Task: estimate the isotropic Eliashberg theory in PBEsol result for C4 Pa1 Th3 in Cmmm.
Answer: superconducting Tc within the isotropic approximation to Eliashberg theory 16.1 K

Q: What does DFT-HSE06 give for Ge4 Se1 Te3 in P2/c?
A: The computed VBM–CBM gap is 0.6 eV.

Q: What does DFT-PBEsol give for Ge3 Re2 Ti3 in P63/mcm?
A: The atomic volume is 15 Å³ per atom.

Q: What does derived from AMSET without the carriers' screening of phonons (r2SCAN's bands fitted to HSE06's, with spin-orbit coupling), and from the phonons' Boltzmann equation (r2SCAN+U) give for Tl2Ni2O7 in Imma?
A: The peak n-type ZT at 900 K with the lattice thermal conductivity scaled from 300 K is 0.46.

Task: estimate the DFT-HSE06 result for Ge1 Mn2 O8 Zn2 in C2/m.
Answer: computed VBM–CBM gap 2.6 eV

Q: What does linear response in PBEsol give for Ge1 Pd2 Sr1 in R-3m?
A: The electron-phonon coupling constant is 0.50.

Q: What does PBE0 give for calcium metaniobate (CaNb2O6) in P-3?
A: The ΔHf is -3.0 eV/atom.
Measurements on CaNb2O6 (Pbcn) find a formation enthalpy of -2664 kJ/mol (powder, 298.15 K).

Task: estimate the DFT-HSE06 result for chalcopyrite CuBSe2 in I-42d.
Answer: computed VBM–CBM gap 2.4 eV

Task: estimate the r2SCAN, for the best-conducting or the mean polarisation result for Cu22 O1 Te16 in Cm (wavelength: 633, thickness: 10) (remark: above a zero of ε1 at 1.86 eV that is too damped to count).
Answer: first plasmon energy Ep (best-conducting or mean polarisation) 15.64 eV

Q: What does r2SCANh give for Ge1 S4 Sn3 in R3 (remark: without LO-TO splitting)?
A: The highest phonon wavenumber at q = 0 (without LO–TO splitting) is 292 1/cm.

Task: estimate the DFT-HSE06 result for Be3 Ge1 N4 O1 Si1 in Imm2.
Answer: computed VBM–CBM gap 5.0 eV

Q: What does DFT-r2SCAN give for the (11-22) surface of YTiTaO6 in P3?
A: The γ_surf is 1.1 J/m^2.

Task: estimate the DFT-r2SCAN result for As1 Cs1 Si1 Te1 in P63mc.
Answer: total magnetic moment per atom 0.0 Bohr magnetons per atom

Q: What does r2SCAN, of the electrons alone, at long wavelengths give for rhombohedral perovskite potassium metaniobate?
A: The birefringence magnitude is 0.097 and the refractive index (RI) is 2.209.
Experimentally, KNbO3 (Amm2) has a refractive index of 2.33 (at 633 nm). Experimentally, KNbO3 (orthorhombic, Amm2) has a size of the birefringence of 0.1789 (single crystal, at 532 nm).

Q: What does DFT-r2SCAN give for Cs1 Li1 Si2 Te3 in R3c?
A: The total magnetic moment per atom is 0.0 Bohr magnetons per atom.

Q: What does DFT-r2SCAN give for Mo2 O7 Sr1 in P21/c?
A: The ε∞ (r2SCAN) is 3.30.